Calculations on CoNi2Pt2 in C2 with PET-OMat-S (machine-learned potential) yield a cell volume per atom of 12.9 Å³/atom.
With PET-OMat-S (machine-learned potential), we obtain for La4Au3Cu in Pmm2 a cell volume per atom of 27.3 Å³/atom.
Calculations on Ba2SrCaBi2 in P-4m2 with DFT (LDA) yield a cell volume per atom of 37.8 Å³/atom.
Calculations on LuNi in Pnma with DFT-PBEsol yield a cell volume per atom of 17.9 Å³/atom.
With DFT-PBEsol, we obtain for Ag2ZnF5 in Cmcm a cell volume per atom of 15.4 Å³/atom.
With DFT-HSE06, we obtain for Mg3Y4Co2 in P2/m a cell volume per atom of 24.0 Å³/atom.
With PET-MAD-S 1.6 (machine-learned potential), we obtain for RaO in Fm-3m a cell volume per atom of 23.3 Å³/atom.
Calculations on KIBr in C2/m with DFT-r2SCAN yield a cell volume per atom of 44.4 Å³/atom.
With DFT-r2SCAN, we obtain for Y2CuAgSe4 in Pm a cell volume per atom of 24.6 Å³/atom.
Calculations on Ga4SeS3Te2 in Cm with DFT-PBEsol yield a cell volume per atom of 25.9 Å³/atom.
With r2SCAN+D3(BJ), we obtain for Y2ScGe2 in P4/mbm a cell volume per atom of 22.6 Å³/atom.
With SG4, we obtain for Ni3Sb in Pm-3m a cell volume per atom of 12.5 Å³/atom. Experiment gives Ni3Sb (Pmmn) a volume of 13.02 Å³/atom (diffraction).
With BEEF-vdW, we obtain for Sb2TeSe2 in C2/m a cell volume per atom of 31.5 Å³/atom. In experiments on Sb2TeSe2 (R3m), the volume is 28.79 Å³/atom (diffraction).
Calculations on Te4Bi3AsCl4 in Cm with PET-MAD-S 1.6+D3(BJ) (machine-learned potential) yield a cell volume per atom of 31.7 Å³/atom.
Calculations on Tl2CdGeSe4 in I-42m with DFT-PBEsol yield a cell volume per atom of 26.3 Å³/atom.
Calculations on ScGa3Al3N7 in Cm with DFT-r2SCAN yield a cell volume per atom of 11.4 Å³/atom.
With DFT-PBEsol, we obtain for Co4Pt6Ni2CuAu3 in P1 a cell volume per atom of 13.6 Å³/atom.
With SevenNet-0 (machine-learned potential), we obtain for HfSnGe2O8 in Cmmm a cell volume per atom of 11.2 Å³/atom.
Calculations on ZnGeSe in P3m1 with vdW-DF3-opt2 yield a cell volume per atom of 19.8 Å³/atom.
With DFT-PBEsol, we obtain for NbGe2 (niobium digermanide) in P6422 a cell volume per atom of 15.9 Å³/atom.
With PET-MAD-S 1.6 (machine-learned potential), we obtain for Sc4Ge2N in I4/mmm a cell volume per atom of 18.2 Å³/atom.
Calculations on Y2GaSn2 in C2/m with DFT-HSE06 yield a cell volume per atom of 25.5 Å³/atom.
With PET-OMAD-S (machine-learned potential), we obtain for SrGe2 in R-3m a cell volume per atom of 25.3 Å³/atom. In experiments on SrGe2 (P-3m1), the volume is 25.11 Å³/atom (diffraction).
With DFT-PBEsol, we obtain for Cd2Hg2ZnSe5 in I-4m2 a cell volume per atom of 27.2 Å³/atom.
Calculations on TiVRh2 in P4/mmm with MACE-MPA-0 (machine-learned potential) yield a cell volume per atom of 14.3 Å³/atom.
With rev-vdW-DF2, we obtain for 3R-TaSe2 in R3m a cell volume per atom of 22.0 Å³/atom. When TaSe2 (P63/mmc) is measured, the volume is 21.58 Å³/atom (diffraction).
With DFT-r2SCAN, we obtain for FrAlGe in P4/nmm a cell volume per atom of 31.7 Å³/atom.
With PET-OMat-S (machine-learned potential), we obtain for PdAu2 in R-3m a cell volume per atom of 17.0 Å³/atom.
Calculations on Cr3CAs in Cmcm with DFT-r2SCAN (remark: not the ground state) yield a cell volume per atom of 11.7 Å³/atom.
With DFT-PBEsol, we obtain for Zr2PdGe2 in P4/mbm a cell volume per atom of 17.5 Å³/atom.
With SevenNet-l3i5 (machine-learned potential), we obtain for MgCdGa7 in Imm2 (remark: doubtful: it relaxed to a cell whose proportions differ from the given one's by over 8%) a cell volume per atom of 19.6 Å³/atom.
Calculations on Cs3La3Te5S in Cm with DFT-r2SCAN yield a cell volume per atom of 42.1 Å³/atom.